First-principles data

Formula	Space group	System	Functional	Remark	Result	experiment
orthorhombic lanthanum silver oxide (LaAgO3)	Ama2	-	PBEsol	-	transverse speed of sound in a polycrystal 2.705 km/s; elastic Debye temperature 367.7 K	-
monoclinic Rb2HfF4Cl2	C2/m	-	r²SCAN+D3(BJ)	doubtful: it includes the strain energy of another functional's geometry	energy of formation -3.26 eV/atom	-
Sr2PdGe	Amm2	-	PBEsol	-	density of states within about 0.2 eV of the Fermi level 0.598 states/eV per atom; mean Fermi velocity 3.665 10⁵ m/s; shear modulus (Hill average) 15.59 GPa; Young's modulus (Hill average) 41.34 GPa; Drude plasma energy (mean over directions) 3.116 eV; resistivity times mean free path, ρλ (mean over directions) 23.50 10⁻¹⁶ Ω m²	-
tetragonal copper zinc lead sulfide (Cu2ZnPbS4)	I-42m	-	PBEsol	-	lowest optical phonon at the zone centre (negative if imaginary) 68.20 cm⁻¹; lattice thermal conductivity along the c axis at 300 K 6.352 W/(m K)	-
CaAuAs	P-6m2	-	PET-OMAD-S (machine-learned potential)	-	bulk modulus 66 GPa	-
orthorhombic radium gold chloride (RaAu2Cl6)	Immm	-	PBEsol	-	density 5.588 g/cm³; mean distance to the nearest neighbour 2.448 Å; lattice constant a 5.086 Å; lattice constant b 6.154 Å; lattice constant c 15.81 Å; mean distance from the Au site to its 6 nearest neighbours 2.646 Å	-
tetragonal potassium sodium indium fluoride (K2NaInF6)	I4/m	on the lattice of Rb2NaInF6	revPBE0	-	lowest optical phonon at the zone centre (negative if imaginary) -40.48 cm⁻¹	-
orthorhombic AuSi2P3	Imm2	-	PBEsol	-	shear modulus (Hill average) 46.01 GPa; Young's modulus (Hill average) 120.2 GPa; Poisson's ratio (Hill average) 0.306; longitudinal speed of sound in a polycrystal 5.704 km/s; transverse speed of sound in a polycrystal 3.014 km/s; elastic Debye temperature 376.5 K	-
wurtz-kesterite Ag2ZnSiS4	-	+3% biaxial strain in the (010) plane	HSE06	-	calculated smallest direct gap 2.867 eV; energy relative to the unstrained cell 11.17 meV/atom; mean in-plane stress, positive in tension 2.744 GPa	unstrained Ag2ZnSiS4 (Pc): optical gap = 3.28 eV (at an unstated temperature, by diffuse reflectance spectroscopy)
fluorite-type magnesium difluoride	Fm-3m	-	LDA	-	energy relative to the rutile structure 118.8 meV/atom	-
trigonal ZrTi2SSe5	P3m1	on the lattice of ZrSn2SSe5	r²SCAN+rVV10	-	lowest optical phonon at the zone centre (negative if imaginary) -28.66 cm⁻¹	-
Li2BaSe2	I4/mmm	on the lattice of Li2BaTe2	DD-r²SCANH	-	calculated smallest direct gap 3.394 eV	-
trigonal Ti3S2Se4	P3m1	-	r²SCAN+D3(BJ)	-	density of states within about 0.2 eV of the Fermi level 0.199 states/eV per atom	-
orthorhombic Mo4W3Al intermetallic	Pmmm	-	MACE-MPA-0 (machine-learned potential)	-	energy of formation -0.04 eV/atom	-
In4GaPSb4	R3m	-	rMS-RPBEl	-	energy of formation -0.10 eV/atom	-
orthorhombic MoPd intermetallic	Pmma	-	PBEsol	-	volume 14.7 Å³/atom	-
tetragonal GdAuZn2Ga intermetallic	I-4m2	-	PBEsol	without LO-TO splitting	top optical phonon 256 cm-1	-
orthorhombic In2SeBrCl3	Fmm2	-	MACE-MPA-0 (machine-learned potential)	-	volume 33.3 Å³/atom	-
tetragonal Cu4BP	P4/mmm	-	r²SCAN	-	volume 11.9 Å³/atom	-
Be2Ge2P3As	C2	-	PET-OMat-S (machine-learned potential)	-	bulk modulus 78 GPa	-
AgScSiSe4	I-4	-	PBEsol	without LO-TO splitting	top optical phonon 412 cm-1	-
hexagonal barium platinum arsenide (BaPtAs)	P-6m2	-	PET-OMat-S (machine-learned potential)	without LO-TO splitting	top optical phonon 178 cm-1	-
monoclinic Cs3RbAuI2Cl	Pm	-	rev-vdW-DF2	doubtful: it includes the strain energy of another functional's geometry	energy of formation -1.48 eV/atom	-
eta-trimanganese dinitride	-	+1.5% biaxial strain in the (001) plane	HSE06	-	calculated band gap 0.00 eV	-